Calculated properties

At the r²SCAN+rVV10 level, La4O4SeTe (space group #65) shows an enthalpy of formation of -3.38 eV per atom. At the r²SCAN+rVV10 level, ClInS4Sb2 (space group #12) shows an ε(0) of 16.0. According to HSE06, Bi2Cs4SnTe2Zn (space group #115) has a calculated VBM–CBM gap of 0.00 eV. At the r²SCAN level, BiF10OY3 (space group #6) shows a cell volume per atom of 13.0 Å³ per atom. At the r²SCAN level, Zn2CrSe3 (space group Imm2) shows a calculated VBM–CBM gap of 0.00 eV. At the r²SCAN level, AsBaCs4O12Sb3Sr3 (space group #143) shows a largest principal value of the r2SCAN BTE lattice thermal conductivity tensor at 300 K of 1.27 W/mK. At the r²SCAN+rVV10 level, Os2PoTe3 (space group #148) shows a mass density of 11.86 g/cm³, a signed distance to the hull of all other phases (positive above) of 91 meV/atom and a cohesive energy of the solid of 4.55 eV per atom. According to r²SCAN, C2NZr3 (space group #164) has a magnetic moment of 0.00 μB/atom. At the r²SCAN level, Hf5TiZr3 (space group #189) shows a shear modulus of 62 GPa and an E of 156 GPa. At the r²SCAN level, CN4Y5 (space group #139) shows a spin polarization P of the electric current (P < 0 for minority spin) of 0.00 %, a lowest plasma frequency ω_p along any direction of 1.87 eV, a free-carrier plasma frequency along the direction where it is highest of 2.85 eV, a resistivity–MFP product of 30.4 10⁻¹⁶ Ω m², a resistivity times electron mean free path along the axis where the product is smallest of 25.7 10⁻¹⁶ Ω m² and a highest ρλ among the transport axes of 47.7 10⁻¹⁶ Ω m². According to r²SCAN, harmonic, O6RbTe2 (space group #12) has a r2SCAN-calculated lowest optical vibrational frequency at Γ (minus sign for imaginary modes) of 36 cm^-1, a r2SCAN maximum zone-center phonon frequency without the nonanalytic correction of 839 cm^-1, a r2SCAN frequency of the softest cell-doubling mode (imaginary shown as negative) of 24 cm^-1, a largest-magnitude imaginary frequency in the r2SCAN phonon spectrum (shown as negative, 0 if none) of 0 cm^-1, a maximum phonon frequency (r2SCAN) of 847 cm^-1 and an avg. phonon freq. (DFT, r2SCAN) of 338 cm^-1. According to r²SCAN, CoSbTe (space group #198) has a shear modulus of 79 GPa and an E of 188 GPa. According to r²SCAN, OI-HfO2 has a cell volume per atom of 11.1 Å³ per atom. Measurements on HfO2 (Pbca) find a volume of 11.04 Å³/atom (diffraction). According to r²SCAN, Co2NbSc2 (space group #71) has an enthalpy of formation of -0.11 eV per atom. At the Boltzmann equation in r²SCAN+rVV10 level, GeNbRh (space group #189) shows a relative coherence contribution to the lattice thermal conductivity at 300 K (BTE, r2SCAN) of 5.88 % and a r2SCAN BTE mode-averaged phonon linewidth normalized by frequency at 300 K of 1.61 %. According to DD-r²SCANH with spin-orbit coupling, CuIn2LiTe4 (space group #121) has a calculated VBM–CBM gap of 1.07 eV.